{"compound": "Co3Ni3Cd2N2", "space_group": "Pmmm, orthorhombic", "system": "+1.5% strain applied along the [100] axis", "method": "PBEsol", "average volume per atom [Å³/atom]": 11.0}
{"compound": "L10 NiPt", "measured": "NiPt (disordered, Fm-3m): saturation moment per atom 0.25 μB (disordered, vibrating sample magnetometer)", "method": "WC", "net magnetic moment μ [μ_B/atom]": 0.43}
{"compound": "MgGeN2 (magnesium germanium nitride)", "space_group": "P3m1, trigonal", "method": "r²SCAN", "formation energy from the elements [eV/atom]": -0.50}
{"compound": "Mg4As2Se", "space_group": "P-6m2", "method": "HSE06+D3(BJ)-ATM", "calculated lowest direct band-gap energy E_dir [eV]": 1.405}
{"compound": "Hf2TiS3Se3", "space_group": "Cm", "system": "-1.5% biaxial strain in the (001) plane", "method": "rev-vdW-DF2", "strain energy [meV atom⁻¹]": 5.176, "average in-plane stress (σ_xx + σ_yy)/2 (tensile > 0) [GPa]": -2.376}
{"compound": "Pb2RuHfO6", "space_group": "I4/m", "method": "SCAN", "net magnetic moment μ [μ_B/atom]": 0.20}
{"compound": "MgI2", "system": "sheet", "method": "PBE", "average in-plane Young's modulus of the sheet [N/m]": 26.78}
{"compound": "PdNi3", "space_group": "P4/mmm, tetragonal", "measured": "Ni0.75Pd0.25 (alloy, Fm-3m): saturation moment per atom 0.59 μB", "method": "PBEsol", "net magnetic moment μ [μ_B/atom]": 0.55}
{"compound": "ordered Hf0.5Ti0.5N", "space_group": "P4/mmm, tetragonal", "system": "shear strain of +1.2% between the [100] and [001] directions", "method": "PBE", "electronic density of states near the Fermi level (within about 0.2 eV) [states/eV per atom]": 0.418, "average Fermi velocity [10⁵ m/s]": 7.247, "strain energy [meV atom⁻¹]": 0.654, "shear stress [GPa]": 1.621}
{"compound": "InGaZnO4", "space_group": "R3m", "measured": "InGaZnO4 (amorphous): electron mass 0.34 m_e", "method": "r²SCAN", "CBM effective mass [m_e]": 0.22}
{"compound": "Al4PAsSb2", "space_group": "Ama2, orthorhombic", "method": "LDA", "crystallographic density D_x [g/cm3]": 3.830, "mean nearest-neighbour distance [angstrom]": 2.445, "lattice parameter a [angstrom]": 8.261, "length of lattice vector b [angstrom]": 8.264, "c-axis length [angstrom]": 11.62, "avg. NN distance at the Al site (4 neighbors) [angstrom]": 2.530}
{"compound": "ordered Ga0.5Al0.5P", "space_group": "Pmn2_1, orthorhombic", "method": "GFN1-xTB (tight binding)", "elastic-constant Debye temperature T_D [K]": 412.0}
{"compound": "AlCl3 (aluminium chloride)", "space_group": "P321, trigonal", "method": "PBE+D3(BJ)", "calculated energy band gap [eV]": 2.51}
{"compound": "Pb2SnTiO6", "space_group": "P4mm, tetragonal", "system": "external pressure of 12 GPa", "method": "LAK", "calculated lowest direct band-gap energy E_dir [eV]": 2.427}
{"compound": "ordered GeS0.5Se0.5", "space_group": "Pmn2_1, orthorhombic", "method": "LDA", "CBM effective mass [m_e]": 0.20}
{"compound": "NbMo3S7Se", "space_group": "Pm", "system": "+3% biaxial strain in the (001) plane, other dimensions held", "method": "r2SCAN+D3(BJ)", "mean nearest-neighbour distance [angstrom]": 2.441, "shortest Mo–neighbor distance in the first coordination shell [angstrom]": 2.423, "maximum distance from Mo to its first-shell neighbors [angstrom]": 2.558}
{"compound": "GeBiSbTe4", "system": "two-dimensional structure", "method": "LDA", "electron affinity (EA) [eV]": 4.46}
{"compound": "In2GaSb3", "space_group": "Cc, monoclinic", "system": "-0.5% (010) biaxial strain", "method": "r²SCAN", "maximum distance from Sb to its first-shell neighbors [angstrom]": 2.840, "(010) out-of-plane strain [%]": 0.334}
{"compound": "B4P2AsSb", "space_group": "Pmm2", "method": "PBEsol", "remark": "doubtful", "mean electronic dielectric constant ε_∞": 10.40, "isotropically averaged refractive index n(λ → ∞)": 3.226}
{"compound": "Cd3Mg3S5Te", "space_group": "P3m1, trigonal", "system": "shear strain of +6.75% between the [0001] and [1-100] directions", "method": "PBE0@PBE", "calculated lowest direct band-gap energy E_dir [eV]": 1.648}
{"compound": "In4Ga3AlN8", "space_group": "Pm, monoclinic", "method": "LDA", "remark": "doubtful: it includes the strain energy of another functional's geometry", "formation energy from the elements [eV/atom]": -0.50}
{"compound": "Na3SbO4 (sodium orthoantimonate)", "space_group": "I-43m, cubic", "method": "MACE-MPA-0 (machine-learned potential)", "lowest zone-centre optic mode frequency (negative when imaginary) [1/cm]": -97.92}
{"compound": "SnScSbTe4", "system": "two-dimensional structure", "method": "PBE", "remark": "doubtful", "E_vac − E_VBM [eV]": 5.57}
{"compound": "HfPtSi2", "space_group": "Pmc2_1, orthorhombic", "system": "-2.4% (010) biaxial strain", "method": "PBE", "average volume per atom [Å³/atom]": 16.2}